Calculated properties

Mo₅Ta (P3̄m1) was studied in HSE06, where its theoretical band gap equals 0.0 eV.
ordered SnZr₀.₅Ti₀.₅S₂Se₂ (C2/m) was studied in r2SCAN+D3(BJ), where its theoretical band gap equals 0.0 eV.
Within HSEsol, Nb₄Zr (C2/m) is found to have a theoretical band gap of 0.0 eV.
FeNbSb half-Heusler was studied in M11, where its theoretical band gap equals 5.8 eV. Experimentally, it has a band gap of 0.41 eV (room-temperature FTIR reflectance).
Within AM05, PtRhAs (F4̄3m) is found to have a theoretical band gap of 0.0 eV.
LiSc2NbO6 (R3) (+1.5% biaxial strain in the (0001) plane) was studied in r2SCAN, where its theoretical band gap equals 4.2 eV.
ordered In₀.₅Al₀.₅N (P3m1) (-1.5% [0001] uniaxial strain) was studied in mBJ, where its theoretical band gap equals 1.6 eV. As measured, In0.5Al0.5N (alloy, wurtzite, P63mc) has an optical gap of 2.56 eV (film, sputtered on sapphire, degenerate n-type 10^20-10^21 cm-3, Burstein-Moss shifted).
ordered Hg₀.₇₅Zn₀.₂₅S₀.₅Te₀.₅ (Pmm2) (biaxial ε∥ = +2.4%, (001) plane) was studied in r2SCAN, where its theoretical band gap equals 0.0 eV.
LaBaI₅ (C2/c) was studied in r2SCAN, where its theoretical band gap equals 2.6 eV.
Pt₂Y₂Te (P6̄m2) (at the lattice parameters of Y₂Ni₂Te) was studied in HSE06, where its theoretical band gap equals 0.0 eV.
Ir2CuAl4 (R-3m) was studied in HISS, where its theoretical band gap equals 0.0 eV.
InRh2NiC (P4/mmm) was studied in SCAN+rVV10, where its theoretical band gap equals 0.0 eV.
Within HSEsol, Li₂KAs (Pmmn) is found to have a theoretical band gap of 1.4 eV.
Within HSE06, ZnBeSe₂ (P3m1) is found to have a theoretical band gap of 3.4 eV.
Within HISS+SOC, ThCu₂Sb₂ (P3̄m1) (at the lattice parameters of Na₂ThSb₂) is found to have a theoretical band gap of 0.7 eV.
Au₃Na₂KSbP (R3m) was studied in HSE06, where its theoretical band gap equals 0.7 eV.
Within r2SCAN+rVV10, CuRuHfSc (F4̄3m) is found to have a theoretical band gap of 0.0 eV.
Within LDA, Ru₂ZnB₂ (P4/mbm) (at the lattice parameters of MgRu₂B₂) is found to have a theoretical band gap of 0.0 eV.
Within r2SCAN+SOC, ordered La₃As₁.₅P₀.₅ (Cm) (+1.5% [100] uniaxial strain) is found to have a theoretical band gap of 0.0 eV.
Within PBEsol+SOC, FeKO₃ (R3) is found to have a theoretical band gap of 0.7 eV.
Within HSE06, HgK₂SiSe₄ (I4̄2m) (ε = +2.4% along [001], all other strain components zero) is found to have a theoretical band gap of 2.5 eV.
Within LDA, wurtzite MgTe (P63mc) is found to have a theoretical band gap of 2.3 eV. In the lab, MgTe (P63mc) shows a band gap of 3.49 eV (β, wurtzite, direct).
Within HSE12s, MgIn2Se4 (I422) is found to have a theoretical band gap of 0.6 eV.
Within HSE12s, Al₄Cu₂MoNb (P4̄m2) is found to have a theoretical band gap of 0.0 eV.
Within LDA, ZnAg₂SiS₂TeSe (Cm) (remark: doubtful: the gap is so narrow that the bands may be crossed or inverted) is found to have a theoretical band gap of 0.1 eV.
ordered MgS₀.₅Se₀.₅ (I4̄2d) was studied in DD-PBE0, where its theoretical band gap equals 4.6 eV.
AlWTi (Fmm2) was studied in HSE06, where its theoretical band gap equals 0.0 eV.
SrSiNb₂O₈ (C2/m) was studied in HSE12s, where its theoretical band gap equals 6.1 eV.
Within HSE06, CsBeSb (P-6m2) is found to have a theoretical band gap of 1.3 eV.
Within HSE06, WVTe4 (Amm2) is found to have a theoretical band gap of 0.2 eV.
Ba3SrBr4I4 (I4mm) was studied in HSE06, where its theoretical band gap equals 4.6 eV.
Within HSE06+D3, 3R-MoSe2 (R3m) (-2% uniaxial strain along [11-20]) is found to have a theoretical band gap of 1.5 eV. Measurements on MoSe2 (R3m) find an optical gap of 1.54 eV (nanostructure, 1 layer, photoluminescence).